DFT results

Task: estimate the HISS result for L12 MnNi3 (-2% uniaxial strain parallel to [001]).
Answer: volume 11.6 Å³ per atom
In experiments on unstrained MnNi3 (Pm-3m), the volume is 11.60 Å³/atom (diffraction).

Q: What does PET-OMAD-S (machine-learned potential) give for B19 MoRh (remark: without LO-TO splitting)?
A: The highest zone-center phonon is 211 cm⁻¹.

Task: estimate the HSE06 result for Mg2Si (space group No. 225).
Answer: volume 21.1 Å³ per atom
Measurements on Mg2Si (Fm-3m) find a volume of 21.34 Å³/atom (diffraction).

Task: estimate the r2SCAN result for Mg4PdAg (space group No. 123).
Answer: phonon-limited resistivity at 300 K 4.9 μΩ cm

Task: estimate the HSEsol result for GaBP2 (space group No. 156) (remark: without LO-TO splitting).
Answer: highest zone-center phonon 766 cm⁻¹

Task: estimate the LDA result for BVO4 (space group No. 141).
Answer: volume 7.7 Å³ per atom

Task: estimate the r2SCAN+rVV10 result for Al2CO (space group R-3m).
Answer: hole mass (harmonic mean over directions) 0.619 m_e

Q: What does HSE06 give for Be2CdHgSe4 (space group No. 82) (remark: without LO-TO splitting)?
A: The highest zone-center phonon is 495 cm⁻¹.

Task: estimate the HSE03 result for LaInS2 (space group No. 166).
Answer: volume 29.1 Å³ per atom

Task: estimate the PET-OMat-S (machine-learned potential) result for Ta2FeCoPt4 (space group Cmmm) (remark: without LO-TO splitting).
Answer: highest zone-center phonon 217 cm⁻¹

Task: estimate the r2SCAN result for Ca4TeSe3 (space group No. 221).
Answer: density 3.916 g/cm³, mean distance to the nearest neighbour 3.030 Å, lattice constant a 6.060 Å and mean distance from the Ca site to its 6 nearest neighbours 3.030 Å

Q: What does HSE06 give for CdCN2 (space group No. 166)?
A: The density of states within about 0.2 eV of the Fermi level is 0.063 states/eV per atom.

Q: What does LDA give for Fe3Ni3SbAs2 (space group P-62m) (remark: not the ground state)?
A: The magnetic moment is 0.84 μB per atom.

Task: estimate the r2SCAN+rVV10 result for Ta2CrMn2Fe (space group No. 12) (remark: doubtful).
Answer: density of states within about 0.2 eV of the Fermi level 0.754 states/eV per atom, spin polarisation near the Fermi level 7.42 % and largest spin moment on one atom 2.299 μB

Task: estimate the PBEsol result for NaBeP (space group No. 187).
Answer: elastic Debye temperature 530.1 K

Task: estimate the HSE06 result for Ba3Sc2ZrS5O4 (space group No. 1).
Answer: volume 20.7 Å³ per atom

Q: What does r2SCAN+rVV10 give for Ca3PbTe2Br4 (space group No. 6)?
A: The volume is 33.1 Å³ per atom.

Task: estimate the PET-MAD-S 1.6 (machine-learned potential) result for LaZnGa (space group No. 44).
Answer: bulk modulus 34 GPa

Task: estimate the HSE06 result for BaLuAgSe3 (space group No. 63).
Answer: formation energy -1.72 eV per atom

Q: What does PBEsol give for Ga3AlN4 (space group Amm2)?
A: The volume is 11.2 Å³ per atom.

Task: estimate the PBEsol result for Hf2MoC3 (space group No. 12).
Answer: density of states within about 0.4 eV of the Fermi level 0.248 states/eV per atom and highest zone-centre vibration of the computed cell 689.8 cm⁻¹

Q: What does PET-OMat-S (machine-learned potential) give for HfTiFe10 (space group No. 12)?
A: The volume is 12.4 Å³ per atom.

Q: What does r2SCAN+SOC give for LaW2SiGeC (space group P4mm)?
A: The volume is 16.7 Å³ per atom.

Q: What does GAM give for rock-salt BaSe?
A: The mean electronic relative permittivity is 4.957, the long-wavelength refractive index (mean over directions) is 2.227 and the birefringence (extraordinary less ordinary index) is 0.000.
When it is measured, the electronic permittivity is 4.97 (rock-salt) and the refractive index is 2.289 (at 560 nm).

Task: estimate the HSE06 result for FeAsO4 (space group No. 109) (remark: doubtful: the run may have ended in a false, metastable or unconverged electronic or spin state).
Answer: largest spin moment on one atom 0.916 μB
Experimentally, FeAsO4 (P21/c) has an ordered moment of 4.01 μB (for Fe, 4.2 K, time-of-flight neutron powder diffraction).

Task: estimate the LDA result for C54 TiGe2 (space group Fddd) (-0.5% biaxial strain in the (001) plane).
Answer: volume 15.0 Å³ per atom
As measured, unstrained TiGe2 (Fddd) has a volume of 15.97 Å³/atom (diffraction).

Q: What does r2SCAN+D3(BJ) give for PdNb2S4Se2 (space group C2/m)?
A: The density of states within about 0.2 eV of the Fermi level is 0.163 states/eV per atom.

Task: estimate the r2SCAN+D3(BJ) result for ScBi3Se6 (space group No. 160).
Answer: formation energy -0.80 eV per atom

Q: What does LAK give for ZnMoO4 (space group No. 88) (remark: doubtful: it includes the strain energy of another functional's geometry)?
A: The formation energy is -2.06 eV per atom.
Experimentally, ZnMoO4 (P-1) has a formation enthalpy of -1139.7 kJ/mol.

Task: estimate the r2SCAN result for Cu3Sc3SiSe8 (space group No. 81).
Answer: volume 24.6 Å³ per atom

Task: estimate the PBEsol result for fluorite CaF2 (+2% (110) biaxial strain) (remark: without LO-TO splitting).
Answer: highest zone-center phonon 316 cm⁻¹
Experimentally, unstrained CaF2 (fluorite, Fm-3m) has a highest zone-centre phonon of 320 cm⁻¹ (Raman spectroscopy).

Task: estimate the SevenNet-l3i5 (machine-learned potential) result for HfMoCo4 (space group No. 216).
Answer: bulk modulus 231 GPa